Computed values

crystal; symmetry; case; theory; V/N [Å3/atom]; experiment
Cs4ZnP2; R-3m; -1.6% biaxial strain in the (0001) plane; r2SCAN; 42.1; -
TaMo2W3; P4/mmm; -; optB88-vdW; 16.3; -
NiCu5; P2/m; -; PET-OMat-S (machine-learned potential); 11.6; -
Mg3Pt2ZnGa3; P-62m; -; PBEsol; 16.1; -
CsRbBr2F2; I4mm; -; PBEsol; 28.2; -
GaBAs2; P3m1; -; SCAN; 17.9; -
Cd3HgSSe3; Pm; -; PET-MAD-S 1.6 (machine-learned potential); 28.2; -
V3Ti; Cmmm; -; HSE06; 14.1; -
RhPt; I41/amd; -; PET-OMat-S (machine-learned potential); 14.8; -
RbAgZnS2; C2/c; -; PET-OMat-S (machine-learned potential); 24.7; -
Ba4Zn3AgGe4; I-42m; -; BEEF-vdW; 28.0; -
Cd5SSeTe3; R3m; -; PET-OMAD-S (machine-learned potential); 31.0; -
Cu2GeSSe2; Cmc2_1; -1.2% (010) biaxial strain; HSE06; 20.4; -
In2AlBN4; Amm2; -; mBEEF; 11.5; -
scandium(III) oxide; P6_3/mmc; -; r²SCAN+D3(BJ); 12.1; Sc2O3 (Ia-3): volume 11.96 Å³/atom (diffraction)
MgCd4O5; I-4; -; PBEsol; 15.1; -